Calculated properties

| Compound | Symmetry | Case | Theory | Volume [Å³/atom] | measured |
|---|---|---|---|---|---|
| LaRhP | I41md, #109 | - | MS-B86bl | 20 | - |
| cubic double perovskite Sr2AlTaO6 | - | - | DFT-r2SCAN | 12 | - |
| RuZr | R-3m, #166 | - | DFT-r2SCAN | 17 | RuZr (Pm-3m): volume 17.16 Å³/atom (diffraction) |
| ZnSiSb2 | I-42d, #122 | (100) in-plane biaxial strain of +1% | DFT-r2SCAN | 28 | - |
| NbPtAl2 | P4/mmm, #123 | -0.75% [001] uniaxial strain | WC | 15 | - |
| Ca6HfO8 | Fm-3m, #225 | - | DFT-r2SCAN | 14 | - |
| Ba2BiNbO6 | R-3, #148 | - | DFT (LDA) | 15 | - |
| Nb2AsP | Cm, #8 | - | r²SCANh | 17 | - |
| tetragonal BaO2 | I4/mmm, #139 | - | DFT-r2SCAN | 17 | volume 16.52 Å³/atom (diffraction) |
| Ga3Al2Sb5 | C2, #5 | - | DFT (LDA) | 28 | - |
| Rh2Al2Sn | P-3m1, #164 | - | DFT-PBEsol | 17 | - |
| Ti2TaGe3 | Pmmm, #47 | - | DFT-HSE06 | 16 | - |
| Cu2CdGeTe4 | I-42m | +1.6% uniaxial strain along [001] | AM05 | 28 | - |
| Cs2NaInBr6 | Fm-3m | - | DFT-HSE06 | 36 | - |
| Pb2GeSi | I212121, #24 | - | DFT-PBEsol | 30 | - |
| Zn3WN4 | I-42m, #121 | (100) in-plane biaxial strain of -3% | PET-OMat-S (machine-learned potential) | 12 | - |
| Mo2Al | P-3m1, #164 | - | DFT (LDA) | 15 | - |
| PdNiAuIn | P-1, #2 | - | DFT-PBEsol | 15 | - |
| BeCuAgGeS4 | I-4, #82 | - | DFT-r2SCAN | 18 | - |
| Nb2Ru | P-3m1, #164 | - | HISS | 16 | - |
| Ta2V3CN4 | P3m1, #156 | - | DFT-PBEsol | 9 | - |
| Na2InPS4 | I-42m, #121 | - | DFT-r2SCAN | 25 | - |
| Ba3Mg2As4 | C2/m, #12 | - | DFT-r2SCAN | 30 | - |
| PdSn | P63/mmc | - | HISS | 20 | PdSn (Pnma): volume 18.74 Å³/atom (diffraction) |